DFT results

PBEsol gives ordered Sr$_{0.25}$Ca$_{0.75}$Ag (Pmm2) an average DOS within approximately ±0.4 eV of the Fermi level of 0.554 states/eV per atom.
DD-r²SCANH predicts that O$_{\mathrm{F}}$ (site 2 of 5) in F$_{7}$HK$_{2}$Ti (P2$_{1}$/m) (substitution level 1/28) (remark: doubtful: the result may have an error that comes from the set-up or the analysis) has a highest spin magnetic moment among all atomic sites of 0.721 Bohr magnetons.
PET-OMAD-S (machine-learned potential) predicts that the Ag$_{3}$CaSr$_{2}$(10$\bar{1}$0) surface (P$\bar{3}$m1) (9.3 Å slab) has a surface energy of 0.57 J/m2.
HISS predicts that the Ag$_{4}$BaSb$_{2}$(1 0 0) surface (P4$_{2}$/mnm) (12.7 Å slab) (remark: doubtful: it includes the strain energy of another functional's geometry) has a surface energy of 0.58 J/m2.
PBEsol gives AlMgNi$_{2}$ (P4/mmm) a bulk elastic modulus of 122 GPa.
MN15 gives N$_{\mathrm{O}}$ (site 3 of 3) in Cs$_{3}$O$_{5}$Re (Cmcm) (substitution level 1/20) a computed largest spacing between adjacent energy levels near the Fermi level of 5.057 eV, a computed gap between the highest occupied and lowest unoccupied levels of 5.057 eV, a total spin moment per cell of 1 Bohr magnetons and a highest spin magnetic moment among all atomic sites of 0.629 Bohr magnetons.
r²SCAN+rVV10 gives Sr$_{\mathrm{Ti}}$ in tetragonal O$_{3}$PbTi (P4mm) (substitution level 1/8) a substitution energy of 6.17 eV.
SG4 gives Ag$_{\mathrm{Zn}}$ in Cu$_{2}$Sc$_{2}$Zn (P4/mbm) (substitution level 1/6) an average DOS within approximately ±0.4 eV of the Fermi level of 0.811 states/eV per atom.
TASK gives the ClNaO$_{2}$(1 0 0) surface (C2/c) (5.8 Å slab) a valence band maximum below the vacuum level of 5.29 eV.
r²SCAN+rVV10 gives a neutral Co vacancy in CoCNO2H5Cl2 (C2/c) (48-atom cell) a total spin moment per cell of 11 Bohr magnetons and a highest spin magnetic moment among all atomic sites of 2.924 Bohr magnetons.
r²SCAN+rVV10 gives the (11-20) surface of KN3 (R-3m) (8.3 Å film) a valence band maximum below the vacuum level of 5.09 eV.
PBEsol+D3(BJ) gives the AsIn(0 0 1) surface (P4$_{2}$/mnm) (4.3 Å slab) an electron affinity of 3.50 eV. As measured, AsIn (phase not stated) has an electron affinity of 4.9 eV (vacuum-cleaved surface).
r2SCAN gives neutral V$_{\mathrm{Si}}$ in Ag$_{2}$Si$_{2}$Sr (I4/mmm) (periodic cell with 25 atoms) an average DOS within approximately ±0.4 eV of the Fermi level of 0.332 states/eV per atom.
PBEsol predicts that ZrCuGa (P-6m2) (remark: without LO-TO splitting) has a maximum zone-center phonon frequency (no LO-TO splitting) of 256 cm-1.
r2SCAN gives Hf substituting for Ti in TiW6 (R-3m) (1 in 4) a substitution energy of 0.60 eV.
PBEsol gives the Ge$_{2}$NbSc$_{2}$Ti(0 0 1) surface (P$\bar{4}$m2) (7.3 Å slab) an average DOS within approximately ±0.2 eV of the Fermi level of 0.587 states/eV per atom.
LDA predicts that ordered CaAl$_{0.25}$Ga$_{0.75}$AsO (Cm) (remark: doubtful: it includes the strain energy of another functional's geometry) has a ΔE$_{mix}$ vs. P63mc CaAlAsO and P63mc CaGaAsO of 0.757 meV/atom.
HSE06 predicts that the PtRhW(1 0 0) surface (Imm2) (5.5 Å slab) (remark: doubtful: it includes the strain energy of another functional's geometry) has a surface energy of 2.64 J/m2.
PBEsol predicts that ordered Mg$_{0.4}$Zn$_{0.6}$Se (I$\bar{4}$m2) (remark: without LO-TO splitting) has a maximum zone-center phonon frequency (no LO-TO splitting) of 342 cm-1.
SOGGA11-X gives neutral Ti$_{\mathrm{Ni}}$ in BaNiP$_{2}$Ti (I$\bar{4}$m2) (periodic cell with 25 atoms) (remark: doubtful) a computed largest spacing between adjacent energy levels near the Fermi level of 0.637 eV and a computed gap between the highest occupied and lowest unoccupied levels of 0.000 eV.
LDA gives a 2D sheet of Sb$_{2}$Se$_{3}$ a valence band maximum below the vacuum level of 5.38 eV.
r2SCAN gives a neutral Ga vacancy (site 4 of 4) in Ga2AlP3 (Cm) (36-atom cell, from the pure elements) a formation energy E$_{f}$ of 4.89 eV.
DD-r²SCANH gives Mn$_{\mathrm{Mo}}$ (4-fold site) in β′-MoO$_{3}$ (substitution level 1/8) (remark: doubtful) a computed largest spacing between adjacent energy levels near the Fermi level of 2.287 eV. Experiment gives undoped MoO3 (orthorhombic alpha-MoO3, Pnma) a band gap of 3.2 eV.
r2SCAN predicts that Ag$_{\mathrm{Sb}}$ in ordered Hf$_{2}$BiSb$_{0.5}$P$_{0.5}$ (P$\bar{3}$m1) (substitution level 1/4) has a lattice constant a of 3.942 angstrom, a c-axis length of 13.62 angstrom, an average nearest-neighbor distance at the 6-coordinate dopant site of 2.755 angstrom and a ΔV/V (per-atom volumes) of -0.578 %.